First-principles data

At the LDA level, an isolated sheet of Br1 Cl1 N2 Zr2 [R3m] (1 ML) (remark: doubtful) shows an ionization potential of 6.30 eV.
At the GGA-PBEsol level, a (010)-oriented surface of In1 Te1 [C2/m] (d_slab = 4.4 Å) shows an ionization potential of 5.13 eV.
At the HSE06@PBE level, the (001) surface of ZrGeO4 [I41/a] (8.0 Å film) shows an ionization potential of 8.81 eV.
At the GGA-PBE level, a (11-20)-oriented surface of Mg3 O4 Zn1 [R-3m] (d_slab = 6.0 Å) shows an ionization potential of 4.82 eV.
According to r²SCAN, the (11-20) surface of CuPt-ordered In2PAs [R3m] (4.2 Å film) has an ionization potential of 5.47 eV.
According to PBE+D3(BJ), an isolated sheet of hexagonal GaS (3-layer slab) has an ionization potential of 5.79 eV. In the lab, GaS (P63/mmc) shows an ionisation energy of 6.5 eV (ultraviolet photoemission in ultrahigh vacuum).
At the r2SCAN+rVV10 level, a (11-20)-oriented surface of Ca1 Cl1 F1 [P6_3/mmc] (d_slab = 7.9 Å) shows an ionization potential of 7.35 eV.
According to GGA-PBEsol, an isolated sheet of Hf1 Se4 Zr1 has an ionization potential of 5.49 eV.
According to PBE+D3(BJ), the (110) surface of KNaLi2Te2 [Pmma] (9.3 Å film) has an ionization potential of 4.25 eV.
According to GGA-PBE, a (11-20)-oriented surface of C2 Ge1 Pb3 [P3m1] (d_slab = 8.0 Å) has an ionization potential of 4.21 eV.
According to revPBE, a (001)-oriented surface of rutile HfO2 (d_slab = 4.8 Å) has an ionization potential of 4.45 eV.
According to GGA-PBE, an isolated sheet of Hf1 S3 Se1 Sn1 [Cm] (2-layer slab) (remark: doubtful) has an ionization potential of 6.50 eV.
According to HSE, an isolated sheet of Bi4 Br1 Cl3 O4 [Amm2] (1 ML) has an ionization potential of 8.12 eV.
At the LDA level, a (100)-oriented surface of Mg5 S4 Te1 [I-4m2] (d_slab = 4.1 Å) shows an ionization potential of 4.57 eV.
At the BLYP level, a (100)-oriented surface of I1 Sc1 Se2 Sn1 [I-4m2] (d_slab = 6.8 Å) shows an ionization potential of 4.92 eV.
At the GGA-PBE level, a (110)-oriented surface of Cs1 Pt3 Rb1 S4 [Fmm2] (d_slab = 5.5 Å) shows an ionization potential of 3.34 eV.